According to r2SCAN, ordered Mg0.25Cd0.25Zn0.5BeTe2 (space group P1) has an atomic volume of 27 Å^3/atom.

At the r2SCAN+rVV10 level, TiCu2As2 (space group P-3m1) shows an atomic volume of 16 Å^3/atom.

At the PBEsol level, RhNi2Y3Sb3 (space group Imm2) shows an atomic volume of 21 Å^3/atom.

When ZnP2 (P43212) is measured, the volume is 19.99 Å³/atom (diffraction). At the r2SCAN level, α-zinc diphosphide (space group P4_32_12) shows an atomic volume of 20 Å^3/atom.

According to r2SCAN, Al2Ni3Si3 (space group R3m) has an atomic volume of 13 Å^3/atom.

As measured, WSi2 (I4/mmm) has a volume of 13.48 Å³/atom (diffraction). At the r2SCAN+rVV10 level, hexagonal WSi2 (space group P6222) shows an atomic volume of 13 Å^3/atom.

According to r2SCAN+U, ScFe15CaGe7O32 (space group P1) has an atomic volume of 11 Å^3/atom.

At the r2SCAN level, La2Rh2In (space group P4/mbm) shows an atomic volume of 23 Å^3/atom.

According to r2SCAN, V4Mg2KSi8O24 (space group P2/m) has an atomic volume of 12 Å^3/atom.

At the PBEsol level, Sc6Li2Sb3Se6 (space group P-31m) shows an atomic volume of 23 Å^3/atom.

In experiments on PtCeBa2O6 (Fm-3m), the volume is 14.86 Å³/atom (diffraction). At the r2SCAN+U level, PtCeBa2O6 (space group Fm-3m) shows an atomic volume of 15 Å^3/atom.

According to r2SCANh, Mg16Hf16PN31 (space group Fmm2) has an atomic volume of 11 Å^3/atom.

According to PBEsol, GaFe2Te (space group P6_3/mmc) has an atomic volume of 22 Å^3/atom.

According to r2SCAN, Ca2CoAlCr2O8 (space group P21/c) has an atomic volume of 10 Å^3/atom.

According to r2SCAN, Y10Al3Th4N12 (space group P-3m1) has an atomic volume of 17 Å^3/atom.

Experiment gives MoS2 (R3m) a volume of 17.61 Å³/atom (diffraction). According to r2SCAN+rVV10, MoS2 (space group P-6m2) has an atomic volume of 20 Å^3/atom.

According to r2SCAN+rVV10, ordered InSe0.5S0.5 (space group R3m) has an atomic volume of 28 Å^3/atom.

According to r2SCAN+rVV10, Li2HgSn2F12 (space group P312) has an atomic volume of 12 Å^3/atom.

At the r2SCAN+rVV10 level, Rh2BaSb2 (space group I4/mmm) shows an atomic volume of 24 Å^3/atom.

At the r2SCAN level, potassium sesquioxide (K4(O2)3) (space group C2) shows an atomic volume of 17 Å^3/atom.

At the r2SCAN+rVV10 level, TaGaCs2Se4S (space group P2_1) shows an atomic volume of 31 Å^3/atom.

According to r2SCAN+rVV10, Mg27Te16Se7S4 (space group F-43m) has an atomic volume of 23 Å^3/atom.

As measured, K2W2O7 (P21/c) has a volume of 14.36 Å³/atom (diffraction). At the r2SCAN level, potassium ditungstate (K2W2O7) (space group Cmc2_1) shows an atomic volume of 15 Å^3/atom.

According to r2SCAN, PaAlBr6Cl2 (space group C2) has an atomic volume of 36 Å^3/atom.